Calculated properties

* orthorhombic In2GaSb3 [Imm2, No. 44]: PBEsol (remark: without LO-TO splitting) top optical phonon 208 cm-1
* orthorhombic Ta2WMo2 [Fmmm, No. 69]: PET-OMAD-S (machine-learned potential) (remark: without LO-TO splitting) top optical phonon 223 cm-1
* Zr4AlPb [P-6m2]: EAM (force field) (remark: without LO-TO splitting) top optical phonon 190 cm-1
* TiMoN2 [P-3m1]: PET-OMAD-S (machine-learned potential) (remark: without LO-TO splitting) top optical phonon 587 cm-1
* monoclinic Ag2PdSn [P2_1/m, No. 11]: SevenNet-l3i5 (machine-learned potential) (remark: without LO-TO splitting) top optical phonon 151 cm-1
* hexagonal AgCuAl2 [P-6m2, No. 187]: SevenNet-0 (machine-learned potential) (remark: without LO-TO splitting) top optical phonon 286 cm-1
* orthorhombic IrPtSi2 [Pmc2_1, No. 26]: PET-OMAD-S (machine-learned potential) (remark: without LO-TO splitting) top optical phonon 438 cm-1
* monoclinic Se2SiO6 [P2_1/c, No. 14]: LDA (remark: without LO-TO splitting) top optical phonon 862 cm-1
* hexagonal GaVC2 [P6_3mc, No. 186]: PET-MAD-S 1.6 (machine-learned potential) (remark: without LO-TO splitting) top optical phonon 827 cm-1
* MnFeNi2 [Pmmm]: MEAM (force field) (remark: without LO-TO splitting) top optical phonon 270 cm-1
* monoclinic magnesium metasilicate [C2/m, No. 12]: SevenNet-0 (machine-learned potential) (remark: without LO-TO splitting) top optical phonon 1007 cm-1; vs experiment: MgSiO3 (R-3): highest zone-centre phonon = 802 cm⁻¹ (powder, 293 K, Raman spectroscopy)
* monoclinic NiZnAl2 [P2_1/m, No. 11]: MACE-MPA-0 (machine-learned potential) (remark: without LO-TO splitting) top optical phonon 317 cm-1